HSE06 run on MnPtCu2 (I4/mmm), +1.5% uniaxial strain along [110] finished: theoretical band gap = 0.00 eV
r²SCAN run on CdZn3S4 (Amm2) finished: lowest optical phonon at the zone centre (negative if imaginary) = 51.02 cm⁻¹, mean electronic relative permittivity = 5.473, long-wavelength refractive index (mean over directions) = 2.339
PBEsol run on Ba2GaSbO6 (Fm-3m, cubic) finished: Poisson's ratio (Hill average) = 0.259, longitudinal speed of sound in a polycrystal = 6.159 km/s, transverse speed of sound in a polycrystal = 3.512 km/s, elastic Debye temperature = 494.3 K
HSE06 run on stannite Cu2ZnSiSe4 finished: lattice constant a = 5.544 Å, lattice constant c = 11.19 Å, density = 5.181 g/cm³, mean distance to the nearest neighbour = 2.355 Å, mean distance from Cu to its 4 nearest neighbours = 2.422 Å; vs experiment: Cu2ZnSiSe4 (orthorhombic wurtz-stannite, Pmn21): density = 5.25 g/cm³ (calculated from X-ray cell)
r²SCAN run on ZrNiGe2 (P4/nmm) finished: density = 7.581 g/cm³, mean distance to the nearest neighbour = 2.560 Å, lattice constant a = 3.796 Å, lattice constant c = 8.975 Å, mean distance from the Ni site to its 4 nearest neighbours = 2.364 Å
HSE06 run on SnSi3 (R3m, rhombohedral), -0.8% biaxial strain in the (0001) plane finished: theoretical band gap = 0.60 eV
HSE06 run on M-YTaO4 (C2/c, monoclinic) finished: volume = 12.2 Å³ per atom; vs experiment: YTaO4 (P2/c): volume = 12.21 Å³/atom (diffraction)
DD-PBE0 run on InAl2BN4 (P-42m, tetragonal), +1.2% uniaxial strain along [001] finished: theoretical band gap = 3.42 eV
CHGNet 0.3.0 (machine-learned potential) run on CoPd3 (P4/mmm, tetragonal), -1% biaxial strain in the (001) plane finished: lowest optical phonon at the zone centre (negative if imaginary) = 63.45 cm⁻¹
PET-MAD-S 1.6 (machine-learned potential) run on Rb2PdAsP (P2_1/m, monoclinic), +1.2% biaxial strain in the (001) plane finished: volume = 30.2 Å³ per atom
MS2 run on CaCdGa3 (I-4m2, tetragonal) finished: formation energy = -0.35 eV per atom
PBEsol run on Ca2N2S (C2/c, monoclinic) finished: formation energy = -1.20 eV per atom
r²SCAN run on Ca2Ga2Al2Se7S (Pm, monoclinic) finished: highest zone-centre vibration of the computed cell = 412.4 cm⁻¹, energy of mixing from CaGaAlS4 and CaGaAlSe4 in the Cmcm structure = -0.073 meV/atom
PBE0+SOC run on BaO3 (Aea2, orthorhombic), at 10 GPa finished: theoretical band gap = 5.86 eV
PBEsol run on Ca2MgAsSb (Cmc2_1, orthorhombic), at 2 GPa finished: volume = 25.9 Å³ per atom
WC run on Ba2ScAgO4 (P4/mmm, tetragonal) finished: formation energy = -2.55 eV per atom